When unstrained Al6C3N2 (15R, R-3m) is measured, a = 3.248, c = 40.03 Å. When unstrained Al6C3N2 (R-3m) is measured, the density is 3.04 g/cm³. At the r2SCAN meta-GGA level, Al6C3N2 (R-3m) (uniaxially strained by +0.5% along [1-100]) shows a lattice constant c of 40.20 Å, a mass per unit volume of 3.046 g/cm³, a mean NN distance of 1.898 Å, a shortest center-to-vertex distance in the Al coordination polyhedron of 1.815 Å, a longest center-to-vertex distance in the Al coordination polyhedron of 2.012 Å and an average transverse strain of -0.132 %. When GaMnCo2 (Fm-3m) is measured, the ordered moment is 3 μB (L21, for Mn). At the optB88-vdW+SOC level, Heusler GaMnCo2 (Fm-3m) shows a density of states within about 0.2 eV of the Fermi energy of 0.545 states/eV per atom, a maximum spin magnetic moment on a single atom of 2.632 μB and a max. abs. orbital moment on a single atom of 0.018 μB. According to r2SCAN meta-GGA, Nb3Zn2 (I4/mmm) has a calculated bandgap energy of 0.00 eV. At the HSE12s level, Ti2PSb (P63/mmc) (uniaxially strained by +2% along [11-20]) shows a density of states within about 0.2 eV of the Fermi energy of 0.289 states/eV per atom, a strain energy of 3.228 meV atom⁻¹ and an applied uniaxial stress (σ > 0 for tension) of 2.993 GPa. At the r²SCAN-L level, Zn3CdS2Se2 (R-3m) (remark: doubtful: it includes the strain energy of another functional's geometry) shows a formation energy of -0.57 eV per atom. At the SevenNet-0 (machine-learned potential) level, Zn2Ni3Pt3 (Pmmm) shows an average volume per atom of 13.5 Å³/atom. According to r2SCAN meta-GGA, GaAl4N2P3 (I-4m2) (+0.5% uniaxial strain along [001]) has a strain energy of 0.105 meV atom⁻¹ and an applied uniaxial stress (σ > 0 for tension) of 0.470 GPa. At the r²SCAN+rVV10 level, Rh2BaGe2 (I4/mmm) shows a density of states within about 0.2 eV of the Fermi energy of 0.243 states/eV per atom. According to SG4, Zr4TaC3N2 (R-3m) has a density of states within about 0.2 eV of the Fermi energy of 0.232 states/eV per atom. According to HSE06 hybrid DFT, BeMg4Se5 (I-4) has an average volume per atom of 24.1 Å³/atom. According to HSE06 hybrid DFT, AgPd4Mo (Pmmm) has a calculated bandgap energy of 0.00 eV. At the PET-OMat-S (machine-learned potential) level, CuEuAs (I41md) shows an average volume per atom of 21.3 Å³/atom. According to RPA@PBEsol, CuNi (Pm-3m) (remark: doubtful: it includes the strain energy of another functional's geometry) has a formation energy of 0.11 eV per atom. According to GGA-PBEsol, Bi6O8S (R-3) (at 7.5 GPa) has an a-axis length of 6.519 Å, a lattice constant c of 18.96 Å, a mass per unit volume of 10.10 g/cm³, a mean NN distance of 2.222 Å, a shortest center-to-vertex distance in the Bi coordination polyhedron of 2.149 Å and a longest center-to-vertex distance in the Bi coordination polyhedron of 2.430 Å. At the PET-OMat-S (machine-learned potential) level, Co10RhIr5 (C222) shows a formation energy of 0.04 eV per atom. At the Stillinger-Weber (force field) level, Cd7Se5Te2 (R3m) shows a K_0 of 49 GPa. When unstrained Li2O (Fm-3m) is measured, the band gap is 8.0 eV. At the r²SCAN0 level, Li2O (Pnma) (+0.75% uniaxial strain along [001]) shows a calculated bandgap energy of 8.85 eV. At the PET-OMat-S (machine-learned potential) level, K3NaAg2SbBi (P1) shows an average volume per atom of 34.3 Å³/atom. At the r²SCAN+D3(BJ) level, WMo3Se8 (P-6m2) shows an average volume per atom of 20.5 Å³/atom. According to GGA-PBEsol, Bi2AuCuBa4 (P4/mmm) has a softest optical mode frequency at q = 0 (negative if unstable) of 30.97 cm-1. At the r2SCAN meta-GGA level, Au3Ag2MgSr (C2) shows a Debye temperature derived from elastic moduli of 190.1 K. According to r²SCAN+rVV10, Sn4CrC5 (P3m1) has a density of states within about 0.2 eV of the Fermi energy of 0.124 states/eV per atom, a DOS spin polarization near E_F of 89.36 % and a maximum spin magnetic moment on a single atom of 2.344 μB. According to GGA-PBEsol, rubidium cobalt fluoride (P4/mmm) (remark: doubtful: it relaxed to a cell whose proportions differ from the given one's by over 8%) has a formation energy of -2.14 eV per atom. According to MACE-MPA-0 (machine-learned potential), inverse spinel magnesium orthotitanate (Imma) (+1.5% biaxial strain parallel to (010)) has a strain energy of 4.644 meV atom⁻¹ and a mean biaxial stress (tension positive) of 4.415 GPa. At the SevenNet-l3i5 (machine-learned potential) level, CuZnS2O8 (C2/m) (remark: without LO-TO splitting) shows a highest-frequency Γ mode without LO–TO splitting of 1115 cm-1. At the r²SCAN+D3(BJ) level, VZr2S4Se2 (P3m1) (at 4 GPa) shows an average volume per atom of 20.5 Å³/atom. At the GGA-PBEsol level, Hf2NbCr3N6 (P3m1) shows a density of states within about 0.4 eV of the Fermi energy of 0.403 states/eV per atom, a DOS spin polarization near E_F of 14.47 % and a maximum spin magnetic moment on a single atom of 2.417 μB. At the PBEsol+SOC level, Co4Fe3Si (P4/mmm) shows a total magnetic moment per atom of 1.72 μB/atom. According to r2SCAN meta-GGA, HgCd3Se4 (Pm) has an a-axis length of 7.104 Å, a unit-cell edge length b of 4.355 Å, a lattice constant c of 7.531 Å, a mass per unit volume of 6.084 g/cm³, a mean NN distance of 2.660 Å and an angle β between the conventional lattice vectors a and c of 90.01 °. According to GGA-PBEsol, SnBi2Zr3 (Cmcm) (remark: without LO-TO splitting) has a highest-frequency Γ mode without LO–TO splitting of 199 cm-1. In experiments on Te2I (Pnma), the volume is 35.98 Å³/atom (diffraction). At the rev-vdW-DF2 level, Te2I (C2/m) shows an average volume per atom of 38.0 Å³/atom. According to PET-OMat-S (machine-learned potential), CaHfN2 (P4/nmm) has a single-crystal elastic constant C44 of 33.48 GPa and a polycrystalline Poisson's ratio ν (Hill average) of 0.381.